crystal, space group, system, method, remark, result, observed
H2Na2Ni3O10P2, "P-1, triclinic", "As replacing O (As(O)) (site 3 of 4), 1 in 20", DFT (PBEsol), doubtful: it relaxed to a cell whose proportions differ from the given one's by over 8%, computed widest gap near the Fermi level 0.349 eV; computed gap between filled and empty levels 0.150 eV, -
Al2GaN6Sc3, "P-3m1, trigonal", -, DD-r2SCANH, -, computed widest gap near the Fermi level 2.192 eV; computed gap between filled and empty levels 2.192 eV, -
orthorhombic-II HfO2, -, "Ag replacing Hf (Ag(Hf)), 1 in 8", hybrid DFT (HSE06), -, computed widest gap near the Fermi level 3.481 eV; computed gap between filled and empty levels 1.543 eV; net spin moment of the cell 1 μB; largest spin moment on one atom 0.289 μB, undoped HfO2 (P21/c): band gap 5.9 eV
InGa3P2As2, P-4m2, -, RS-DDH, -, computed widest gap near the Fermi level 1.292 eV; computed gap between filled and empty levels 1.292 eV, -
ordered BeSe0.5Te0.5, "P-4m2, tetragonal", -, mTASK, -, computed widest gap near the Fermi level 3.300 eV; computed gap between filled and empty levels 3.300 eV, -
O3SiZn, "Ibam, orthorhombic", "Sn replacing Si (Sn(Si)), 8.33% Sn", hybrid DFT (HSE06), -, computed widest gap near the Fermi level 4.900 eV; computed gap between filled and empty levels 4.900 eV, -
GaBAs2, P3m1, "N substituting for As (site 3 of 6), 1 in 24", hybrid DFT (HSE06), doubtful, computed widest gap near the Fermi level 0.555 eV, -
M-type GdTaO4, C2/c, "Ir substituting for Ta, 1 in 4", DFT (r2SCAN), -, computed widest gap near the Fermi level 1.363 eV; computed gap between filled and empty levels 0.350 eV, -